Computed values

According to rSCAN, a (0001)-oriented slab of Sc2O3 (thickness ~7 Å, Se replacing the outermost O atoms) has a density of states within about 0.2 eV of the Fermi level of 0.600 states/eV per atom. Experimentally, undoped SbI3 (R-3) has a band gap of 2.2 eV. According to PBE0, Ge substituting for Sb in trigonal SbI3 (biaxial ε_∥ = -0.5% on (0001), doping level 1/8) has a calculated widest gap near the Fermi level of 2.120 eV, a calculated gap between filled and empty levels of 1.304 eV, a net spin moment of the cell of 1 μB and a largest spin moment on one atom of 0.165 μB. According to r2SCAN meta-GGA, a neutral N vacancy (site 1 of 4) in Ti5Nb2N7 (C2/m) (42-atom cell) has a density of states within about 0.4 eV of the Fermi level of 0.421 states/eV per atom. At the DFT (PBE) level, C substituting for N (site 1 of 4) in GeSi2N4 (P2_1/m) (1 out of 16) shows a calculated widest gap near the Fermi level of 2.005 eV and a calculated gap between filled and empty levels of 0.462 eV. According to DFT-LDA, WMoSTe3 (Pmc2_1) (remark: doubtful: it includes the strain energy of another functional's geometry) has a formation energy of -0.39 eV per atom. According to HSE06@PBE, a (10-10)-oriented slab of ZnTe (roughly 7 angstroms thick) has a calculated band gap of 2.61 eV. According to SevenNet-l3i5 (machine-learned potential), ScTaFeCo (P4mm) has a formation energy of -0.31 eV per atom. According to SevenNet-0 (machine-learned potential), a neutral vacant Ge site (site 1 of 2) in ordered Ge2.5Si0.5N4 (I-4) (28-atom supercell, elemental reference states) has a formation energy of 8.15 eV. At the DFT (PBE) level, a (0001)-oriented slab of Re3Ni (roughly 9 angstroms thick) shows a work function of 5.32 eV. At the r2SCAN meta-GGA level, a MoN(10-10) slab (P6_3/mmc) (7.4 Å thick) (remark: doubtful: it includes the strain energy of another functional's geometry) shows a surface energy of 2.29 J/m². According to WC, a WMo2Si6(001) slab (C222) (19.8 Å thick) (remark: doubtful: it includes the strain energy of another functional's geometry) has a surface energy of 2.20 J/m². According to r2SCAN meta-GGA, an ordered In0.5Al0.5P(110) slab (Pmc2_1) (10.4 Å thick) has a surface energy of 0.75 J/m². At the PET-MAD-S 1.6 (machine-learned potential) level, a MgZn4S4Se(11-20) slab (R3m) (3.9 Å thick) shows a surface energy of 0.43 J/m². At the PBE+D3(BJ) level, a Mg2CdZnO4(11-20) slab (P3m1) (8.2 Å thick) shows an electron affinity of 3.84 eV. At the DFT (PBEsol) level, a Ga2AlP2Sb(11-20) slab (P3m1) (8.0 Å thick) shows an ionization energy of 5.04 eV. At the r2SCAN meta-GGA level, the (11-20) surface of ZnHgSeTe (R3m) (8.6 Å film) shows an ionization energy of 5.50 eV. According to DFT (PBEsol), an ordered Sn0.25Si0.25Ge0.5(11-20) slab (P3m1) (6.2 Å thick hydrogen-passivated film) has an electron affinity of 3.19 eV. According to PBE+D3(BJ), a two-dimensional (2D) nanosheet of ZrPtSe4 (P2/m) (4-layer-thick film) (remark: doubtful: the cells may differ in a second way, such as a distortion that only some of them made, so their differences needn't come from the stated change) has an ionization energy of 5.00 eV. At the revTPSS level, a two-dimensional (2D) nanosheet of ordered SnS1.5Se0.5 (Pmc2_1) (1L) (remark: doubtful) shows an ionization energy of 6.49 eV. According to DFT (PBE), Sn4As3 (R-3m) has a formation energy of -0.07 eV per atom. At the r2SCAN meta-GGA level, B1 NaH shows a hole mass (harmonic mean over directions) of 1.539 m_e. Experimentally, bulk PbO (P4/nmm) has a smallest direct gap of 2.84 eV (300 K, optical absorption). At the r2SCAN+rVV10 level, a two-dimensional (2D) nanosheet of PbO (Pmn2_1) (4-layer-thick film) shows a calculated smallest direct gap of 2.252 eV. According to DFT (PBEsol), a scheelite-type AgO4I(001) slab (8.8 Å thick) (remark: doubtful) has a work function of 7.12 eV. At the DFT (PBEsol) level, a neutral vacant W site in ordered W0.4Mo0.6C (P-6m2) (40 atoms per supercell) shows a density of states within about 0.4 eV of the Fermi level of 0.250 states/eV per atom.